## AgIrS2 (R-3m)
r2SCAN results
formation enthalpy: -0.4 eV per atom

## Ir$_3$Y$_5$ (#130), (100) facet
r2SCAN results
work function Φ: 3.2 eV

## ordered CdSe$_{0.2}$S$_{0.8}$ (#160), C$_{\mathrm{S}}$
r2SCAN+rVV10, against HSE06's band edges results
acceptor ionization energy ΔE$_A$ from the valence band edge: 0.78 eV
distance of the deepest charge transition level from the closer band edge: 0.78 eV

## hexagonal LiSbZn (#186)
RPBE results
H adsorption energy (RPBE): 0.49 eV

## CaGeSe2 (Pnma)
r2SCAN+rVV10 results
cell volume per atom: 27 A^3/atom

## beta-Ge$_3$N$_4$
r2SCAN results
calculated minimum direct band gap: 2.67 eV

## 3R-NbSe$_2$ (#160)
r2SCAN+rVV10 results
sliding energy barrier: 1.61 meV/Å²
energy barrier for interlayer sliding at the more resistant gap if two exist: 1.61 meV/Å²

## Cu$_2$HgSe$_2$SnTe$_2$ (#42)
HSE06 results
calculated band-gap energy: 0.2 eV

## CaGd$_3$Li$_2$O$_{12}$Ru$_2$ (#1), V$_{\mathrm{O}}^{×}$
r2SCAN results
vacancy-induced change in total magnetic moment: 0.79 Bohr magnetons

## La$_3$Ni$_6$Si$_2$ (#229)
r2SCAN results
density ρ: 7.56 g/cm3
decomposition energy (negative if stable): 79 meV atom⁻¹
cohesive energy per atom: 4.94 eV per atom
electronic density of states at the Fermi level N(E$_F$): 0.45 per eV per atom

## LiMoN$_2$ (#160), (01$\bar{1}$8) facet
r2SCAN results
surface formation energy: 0.9 J m-2

## GaMnSn (#139)
r2SCAN results
density ρ: 7.13 g/cm3
decomposition energy (negative if stable): 77 meV atom⁻¹
cohesive energy per atom: 3.19 eV per atom
electronic density of states at the Fermi level N(E$_F$): 0.45 per eV per atom

## Pb$_3$SnTe$_4$ (#123)
the RPA on formation and cohesion (on r2SCAN's orbitals) results
remark: from white Sn
formation energy from exact exchange plus RPA correlation (EXX+RPA): -0.41 eV per atom

## trigonal BaSi2 (P-3m1)
r2SCAN results
cell volume per atom: 26 A^3/atom
measured: volume 25.20 Å³/atom (diffraction)

## TiW3B4 (Pmm2), (112) surface
r2SCAN results
surface formation energy: 3.1 J m-2

## ordered AgGaTe$_{1.5}$S$_{0.5}$ (#5)
DD-RSH-CAM with spin-orbit coupling results
calculated band-gap energy: 1.6 eV

## In$_3$O$_7$V (#63)
r2SCAN+U results
cell volume per atom: 12 A^3/atom

## In3SnO6 (R-3)
r2SCAN results
cell volume per atom: 14 A^3/atom

## Nd<sub>2</sub>NiCoO<sub>6</sub> (neodymium nickel cobalt oxide) (P2<sub>1</sub>/c, No. 14)
r2SCAN results
frequency of the lowest Γ-point optical mode: 91 cm⁻¹

## NaTl-type CdLi, (110) facet
r2SCAN results
work function Φ: 3.8 eV

## AlGaS$_4$Sr (#70)
r2SCAN results
density ρ: 3.14 g/cm3
decomposition energy (negative if stable): 2 meV atom⁻¹
cohesive energy per atom: 4.40 eV per atom

## BaF$_8$In$_2$ (#12)
r2SCAN results
depth of the in-gap state of the self-trapped hole: 4.17 eV
E$_{ST}$ (hole): 1.886 eV

## AlMnTh (#74)
r2SCAN results
bulk modulus B: 73 GPa

## Bi$_8$Ca$_3$Pd$_4$ (#55)
r2SCAN+rVV10 results
shear modulus μ: 23 GPa
E: 61 GPa

## PrIn2Sn (P4/mmm)
r2SCAN results
cell volume per atom: 27 A^3/atom

## As$_2$CaCo$_2$ (#139)
r2SCAN+rVV10 results
calculated band-gap energy: 0.0 eV

## CaCrO$_6$Te (#163)
HSE06 results
calculated minimum direct band gap: 2.84 eV
calculated band gap in the presence of spin-orbit coupling: 2.78 eV

## As$_2$Ni$_4$Sr (#166)
r2SCAN results
density ρ: 7.23 g/cm3
decomposition energy (negative if stable): 43 meV atom⁻¹
cohesive energy per atom: 4.24 eV per atom
electronic density of states at the Fermi level N(E$_F$): 0.59 per eV per atom

## In$_2$NiY (#63)
r2SCAN results
shear modulus μ: 47 GPa
E: 119 GPa

## Mg$_2$Sm$_2$Zn$_{15}$ (#166), (0001) facet
RPBE results
remark: relaxed again to a volume 8% larger than its try's
N adsorption energy (RPBE): -0.55 eV

## Li2Cs2P2Se6 (#12)
r2SCAN results
cell volume per atom: 31 A^3/atom

## Ba$_2$CuO$_3$ (#71)
r2SCAN results
density ρ: 6.28 g/cm3
decomposition energy (negative if stable): -26 meV atom⁻¹
cohesive energy per atom: 4.94 eV per atom